Crystal; Symmetry; Case; Functional; Result; lab value
double perovskite La2LiNbO6; -; -0.5% biaxial strain parallel to (001); r2SCAN; "unit cell dimension a 5.592 Å; unit-cell edge length b 5.748 Å; c 9.723 Å; D_calc 6.129 g/cm3; average nearest-neighbor distance ⟨dNN⟩ 2.083 Å; distance from niobium to the closest atom in its first coordination shell 1.981 Å"; La2LiNbO6 (P21/c): a = 5.603, b = 5.763 Å (3.5 K, neutron powder diffraction, on the paper's own axes)
beta-MoNi4; -; -; r2SCAN; "unit cell dimension a 5.671 Å; c 3.521 Å; D_calc 9.698 g/cm3; average nearest-neighbor distance ⟨dNN⟩ 2.507 Å; distance from molybdenum to the closest atom in its first coordination shell 2.517 Å; distance from molybdenum to the furthest atom in its first coordination sphere 2.537 Å"; a = 5.724, c = 3.564 Å (tetragonal, X-ray diffraction)
CdMgSe2; P-4m2; -; r2SCAN; "unit cell dimension a 4.279 Å; c 6.007 Å; D_calc 4.449 g/cm3; average nearest-neighbor distance ⟨dNN⟩ 2.594 Å; minimum Cd–neighbor distance d_min 2.656 Å"; -
AlAs4BGa2; P-42m; -; HSE06; "unit cell dimension a 5.472 Å; c 5.434 Å; D_calc 4.867 g/cm3; average nearest-neighbor distance ⟨dNN⟩ 2.262 Å"; -
Fr2H6Pd; Fm-3m; at 3 gigapascals; r2SCAN; "unit cell dimension a 8.694 Å; D_calc 5.645 g/cm3; average nearest-neighbor distance ⟨dNN⟩ 1.957 Å"; -
P2Se; P21/m; -1.5% biaxial strain parallel to (001); r²SCAN+D3(BJ); "unit cell dimension a 5.206 Å; unit-cell edge length b 3.326 Å; c 7.490 Å; D_calc 3.792 g/cm3; average nearest-neighbor distance ⟨dNN⟩ 2.262 Å; distance from selenium to the closest atom in its first coordination shell 2.303 Å"; -
FeNbV; Imma; -1.2% biaxial strain parallel to (010); r2SCAN; "unit cell dimension a 4.838 Å; unit-cell edge length b 5.109 Å; c 6.573 Å; D_calc 8.165 g/cm3; average nearest-neighbor distance ⟨dNN⟩ 2.524 Å; distance from niobium to the closest atom in its first coordination shell 2.756 Å"; -
MgO2Zn; P-3m1; uniaxial strain ∥ [0001]: -0.5%; r2SCAN; "unit cell dimension a 3.000 Å; c 14.61 Å; D_calc 5.324 g/cm3; average nearest-neighbor distance ⟨dNN⟩ 2.111 Å; distance from oxygen to the closest atom in its first coordination shell 2.092 Å; distance from oxygen to the furthest atom in its first coordination sphere 2.138 Å"; -
CdCu2S2SiTe2; Fmm2; -; HSE06; "unit cell dimension a 8.179 Å; unit-cell edge length b 8.335 Å; c 11.10 Å; D_calc 5.153 g/cm3; average nearest-neighbor distance ⟨dNN⟩ 2.361 Å; mean Cu–neighbor distance (4 nearest neighbors) 2.479 Å"; -
At3NaSr; P63/mmc; at 3 gigapascals; r2SCAN; "unit cell dimension a 8.325 Å; c 7.348 Å; D_calc 5.577 g/cm3; average nearest-neighbor distance ⟨dNN⟩ 3.409 Å; average of the 8 shortest interatomic distances from the Sr site 3.333 Å"; -
SeTe2; R3m; -; r²SCAN+D3(BJ); "unit cell dimension a 4.063 Å; c 19.40 Å; D_calc 6.001 g/cm3; average nearest-neighbor distance ⟨dNN⟩ 2.895 Å; distance from tellurium to the closest atom in its first coordination shell 2.841 Å; distance from tellurium to the furthest atom in its first coordination sphere 3.002 Å"; -
IrRh3; I4/mmm; -; r2SCAN; "unit cell dimension a 3.808 Å; c 7.623 Å; D_calc 15.05 g/cm3; average nearest-neighbor distance ⟨dNN⟩ 2.693 Å"; -
Ag8Ni; I4/mmm; -; r2SCAN; "unit cell dimension a 8.612 Å; c 4.000 Å; D_calc 10.32 g/cm3; average nearest-neighbor distance ⟨dNN⟩ 2.807 Å"; -
AlBP2; R3m; at 3 GPa; r2SCAN; "unit cell dimension a 3.491 Å; c 17.72 Å; D_calc 2.657 g/cm3; average nearest-neighbor distance ⟨dNN⟩ 2.068 Å; distance from boron to the closest atom in its first coordination shell 1.960 Å; distance from boron to the furthest atom in its first coordination sphere 2.105 Å"; -
As2Ba2MnO2Zn2; I4/mmm; -; r2SCAN; "unit cell dimension a 4.222 Å; c 19.49 Å; D_calc 6.138 g/cm3; average nearest-neighbor distance ⟨dNN⟩ 2.458 Å; distance from manganese to the closest atom in its first coordination shell 2.111 Å; distance from manganese to the furthest atom in its first coordination sphere 2.111 Å"; a = 4.243, c = 19.509 Å (295 K, powder neutron diffraction)
Mg3CdO4; Pmmm; -; r2SCAN; "unit cell dimension a 3.060 Å; unit-cell edge length b 4.381 Å; c 6.207 Å; D_calc 4.976 g/cm3; average nearest-neighbor distance ⟨dNN⟩ 2.122 Å; distance from magnesium to the closest atom in its first coordination shell 2.065 Å"; -